tetragonal BaGa3Al (#107); DFT (LDA); volume per atom 21.4 Å^3/atom
orthorhombic SnPb3STeSe2 (#25); PBEsol0; computed electronic band gap 1.30 eV
tetragonal Cd2HgSe3 (#115); TASK; computed electronic band gap 1.13 eV
cubic Mo6GaSb (#200); DFT-PBEsol; formation energy from the elements -0.07 eV per atom
rhombohedral TiZrSnSe6 (#146); optB88-vdW (remark: doubtful: it includes the strain energy of another functional's geometry); formation energy from the elements -0.95 eV per atom
RbCdF2Br (P4mm); HSE06+BSE; BSE refractive index at 589 nm 1.758
orthorhombic Bi2WO6 (#41), at 4 gigapascals; PET-OMat-S (machine-learned potential); volume per atom 13.7 Å^3/atom [observed: Bi2WO6 (Pca21) at ambient pressure: volume 13.53 Å³/atom (296 K, diffraction)]
rhombohedral In7As2Sb5 (#160), +1.5% axial strain along [11-20] at fixed cross-section; revPBE0; computed electronic band gap 0.35 eV
monoclinic AlPO4 (#4), +2.4% equibiaxial strain in (001), other strain components zero; DFT-HSE06 (remark: without LO-TO splitting); highest Γ-point phonon frequency 1282 cm⁻¹
orthorhombic ordered CsAuSe1.5S0.5 (#38); WC; computed direct band gap 1.207 eV
monoclinic CaAl4O7 (#15); DFT-r2SCAN; volume per atom 12.4 Å^3/atom [observed: volume 12.32 Å³/atom (diffraction)]
anatase-type ZrO2 (#141), at 4 gigapascals; SCAN; volume per atom 14.0 Å^3/atom [observed: ZrO2 (P21/c) at ambient pressure: volume 11.88 Å³/atom (diffraction)]
tetragonal ordered In0.8Ga0.2As (#82); DFT-HSE06; electron band mass 0.03 mₑ
orthorhombic ordered Sc2S2Te0.5Se0.5 (#44); DFT-PBEsol; lowest q = 0 optical phonon frequency ν_opt (minus sign if imaginary) -57.29 cm⁻¹; average high-frequency dielectric constant 6.054; isotropically averaged refractive index n(λ → ∞) 2.461
rhombohedral Ba2MgB2O6 (#166); DFT-r2SCAN; average high-frequency dielectric constant 3.275; isotropically averaged refractive index n(λ → ∞) 1.810; birefringence (n_e − n_o) -0.117
Cd3Hg3Se2Te4 (Cm), +1.2% uniaxial strain along [010]; r2SCAN+rVV10; computed direct band gap 0.259 eV